Calculated properties

Q: What does MACE-MPA-0 (machine-learned potential) give for Ta4NbVC2N4 [P3m1]?
A: The formation enthalpy is -0.7 eV atom⁻¹.

Q: What does PET-OMAD-S (machine-learned potential) give for BaSnF6 [R-3]?
A: The average volume per atom is 15 Å³ per atom.

Task: estimate the SCAN result for WTi3O8 [C2/m] (remark: doubtful: it includes the strain energy of another functional's geometry).
Answer: formation enthalpy -3.0 eV atom⁻¹

Task: estimate the r2SCAN+D3(BJ) result for AgSe2NbO7 [Cmcm].
Answer: average volume per atom 14 Å³ per atom
Experiment gives it a volume of 14.10 Å³/atom (293 K, diffraction).

Task: estimate the PBEsol result for ordered NiS0.5Te0.5 [R3m].
Answer: mean density of states in a window of roughly ±0.2 eV centred on E_F 0.586 states/eV per atom and average band velocity magnitude at E_F 5.103 10⁵ m/s

Task: estimate the PBEsol result for Pd6GeSi2 [P-6] (at 9 GPa).
Answer: mean density of states in a window of roughly ±0.2 eV centred on E_F 0.220 states/eV per atom

Task: estimate the SevenNet-l3i5 (machine-learned potential) result for Ru3CoAl6 [P3m1] (-0.5% uniaxial strain along [1-100]).
Answer: strain energy 0.127 meV/atom and σ_uniaxial (tensile > 0) -0.546 GPa

Task: estimate the PBEsol result for HfGe2SiO8 [Cmmm] (+2.4% uniaxial strain along [010]).
Answer: computed band gap 2.2 eV

Q: What does PBEsol give for wurtzite ZnSe [P63mc]?
A: The G_H is 27.95 GPa, the E_Hill is 73.28 GPa, the elastic stiffness coefficient c11 is 104.5 GPa, the elastic stiffness coefficient c12 is 49.56 GPa and the elastic stiffness coefficient c13 is 37.63 GPa.
As measured, ZnSe (F-43m) has a shear modulus of 29.1 GPa and a Young's modulus of 67.2 GPa (polycrystal, 298 K, chemical vapour deposited).

Q: What does RPBE give for NiAg2In [P3m1] (at 6 GPa)?
A: The mean density of states in a window of roughly ±0.2 eV centred on E_F is 0.570 states/eV per atom and the average band velocity magnitude at E_F is 5.310 10⁵ m/s.

Task: estimate the PBEsol result for InGaPAs [Cm] (remark: doubtful: the gap is so narrow that the bands may be crossed or inverted).
Answer: computed band gap 0.1 eV

Q: What does HSE06@PBE give for MgZnSn2O6 [R3] (+3% biaxial strain in the (11-20) plane, other dimensions held)?
A: The computed band gap is 3.2 eV.